DFT results

compound & space group & functional & atomic volume [Å³ per atom] & experimental value \\
\hline
Ir4Cu2B3 & Immm, no. 71 & r2SCAN & 12 & - \\
Na2BaCe2As4 & R-3m, no. 166 & r2SCAN+rVV10 & 28 & - \\
CaFe2O4-type NaScHfO4 & - & r2SCAN & 12 & - \\
ThBi2 & P4/nmm, no. 129 & PBE & 32 & volume 31.27 Å³/atom (diffraction) \\
YBi2O4Cl & P4/mmm & r2SCAN+rVV10 & 16 & volume 16.46 Å³/atom (diffraction) \\
Cu2Al2SeS3 & Cmm2, no. 35 & HSE06+D3 & 19 & - \\
La2MgCu2 & P4/mbm & r2SCAN & 25 & volume 24.86 Å³/atom (diffraction) \\
PrNiH4 & Cmcm & r2SCAN & 9 & - \\
LaNiGe2Si & I4mm, no. 107 & LDA & 17 & - \\
SrZn2Si2O7 & Cmcm, no. 63 & r2SCAN & 13 & - \\
SmSI & R-3m, no. 166 & rev-vdW-DF2 & 33 & volume 32.42 Å³/atom (diffraction) \\
Hf5Ge3Si & P6_3/mcm, no. 193 & BEEF-vdW & 18 & - \\